Calculated properties

compound, symmetry, case, method, remark, result, lab value
rock salt LiBr, Fm-3m, +1.8% shear strain between [001] and [110], DFT-PBE, without LO-TO splitting, highest zone-center phonon frequency 142 cm-1, "LiBr (Fm-3m): highest zone-centre phonon = 170 cm⁻¹ (film, far-infrared transmission)"
VO2, -, ultrathin sheet, DFT-PBE, -, work function 7.66 eV, -
WMo3Se8, Pmm2, +0.75% biaxial strain in the (010) plane, DFT (LDA), -, calculated band gap 0.82 eV, -
orthorhombic Ga3AlP4, Amm2, +1.5% biaxial strain in the (001) plane, DFT-PBEsol, -, longest distance from Al to its first shell of neighbours 2.374 Å; strain normal to the (001) plane -1.410 %, -
orthorhombic SnMoO5, Amm2, at 10 GPa, DFT (LDA), doubtful, density of states within about 0.2 eV of the Fermi level 0.163 states/eV per atom, -
A-Nd2O3, -, -, DFT (LDA), -, largest spin moment on one atom 2.966 μB, "ordered moment = 1.87 μB (trigonal A-type, ceramic, for Nd, 0.28 K, neutron powder diffraction)"
monoclinic MgScSe2I, P2/m, on the lattice of MgAlSe2I, PET-OMat-S+D3(BJ) (machine-learned potential), -, shear modulus (Hill average) 15.54 GPa; Young's modulus (Hill average) 40.46 GPa; Poisson's ratio (Hill average) 0.302; longitudinal speed of sound in a polycrystal 3.530 km/s; transverse speed of sound in a polycrystal 1.880 km/s; elastic Debye temperature 209.1 K, -
WMoTe4, -, "ultrathin sheet, +2% biaxial strain in its plane", DFT-PBEsol, -, ionization energy 4.93 eV, -
wurtzite AlP, -, -, WC, -, lowest optical phonon at the zone centre (negative if imaginary) 98.35 cm⁻¹, -
SnGeSi4, Imm2, "+1.5% biaxial strain in the (001) plane, other dimensions held", DFT-PBEsol, doubtful: the gap is so narrow that the bands may be inverted, mean electron effective mass 0.28 m_e, -
fcc Ag, -, -, DFT-PBE, -, volume 17.8 Å³/atom, volume = 16.87 Å³/atom (diffraction)
trigonal MgCdSe2, P3m1, on the lattice of MgZnSe2, PET-OMat-S (machine-learned potential), -, shear modulus (Hill average) 11.12 GPa; Young's modulus (Hill average) 31.72 GPa; elastic constant C11 87.34 GPa; elastic constant C12 68.42 GPa; elastic constant C13 59.45 GPa; elastic constant C33 94.11 GPa, -
zinc blende SnGe, -, -, DFT-PBEsol, without LO-TO splitting, highest zone-center phonon frequency 229 cm-1, -
hexagonal InGa2P3, P6_3mc, on the lattice of InGa2As3, DFT-PBE, -, mean distance to the nearest neighbour 2.519 Å; mean distance from the P site to its 4 nearest neighbours 2.557 Å, -
hexagonal MoSeS, P-6m2, "+1.5% biaxial strain in the (0001) plane, other dimensions held", DFT (LDA), -, calculated smallest direct gap 1.292 eV, -
TlI, Pm-3m, on the lattice of CsI, HSE06@PBE, -, calculated smallest direct gap 2.881 eV, unstrained TlI (Cmcm): band gap = 2.79 eV